Calculated properties

[DFT (PBEsol)] Ta4SnC2Se (space group P-6m2), +1.5% uniaxial strain along [1-100]: calculated band gap E_g = 0.00 eV
[r2SCAN meta-GGA] A15 V3Pd, +1.12% [001]/[110] shear strain: mean nearest-neighbour distance = 2.459 Å, shortest bond length from V to its first coordination sphere = 2.390 Å, longest V–X distance (X = first-shell neighbor) = 2.948 Å
[PET-OMat-S (machine-learned potential)] Nb-Ni compound Nb4Ni3 (space group P6/mmm): lowest optical-branch frequency at the BZ center (negative for an imaginary mode) = 98.77 1/cm
[rev-vdW-DF2] silver(II) fluoride (AgF2) (space group Immm), (010) plane strained biaxially by +1.5%: calculated band gap E_g = 0.00 eV [experiment: unstrained AgF2 (alpha-AgF2, Pbca): band gap = 2.2 eV (ceramic, spectroscopic ellipsometry)]
[r2SCAN meta-GGA] W5Al2C3 (space group R-3m), -3% biaxial strain in the (11-20) plane: cell volume per atom = 12.4 Å3/atom
[r2SCAN meta-GGA] LiMgFeO3 (lithium magnesium iron oxide) (space group Imm2): cell volume per atom = 9.0 Å3/atom
[GFN1-xTB (tight binding)] Ga4NP2As (space group Cm): cell volume per atom = 20.2 Å3/atom
[PET-OMAD-S (machine-learned potential)] Ti3Cu2Al4 (space group C2/m): incompressibility = 112 GPa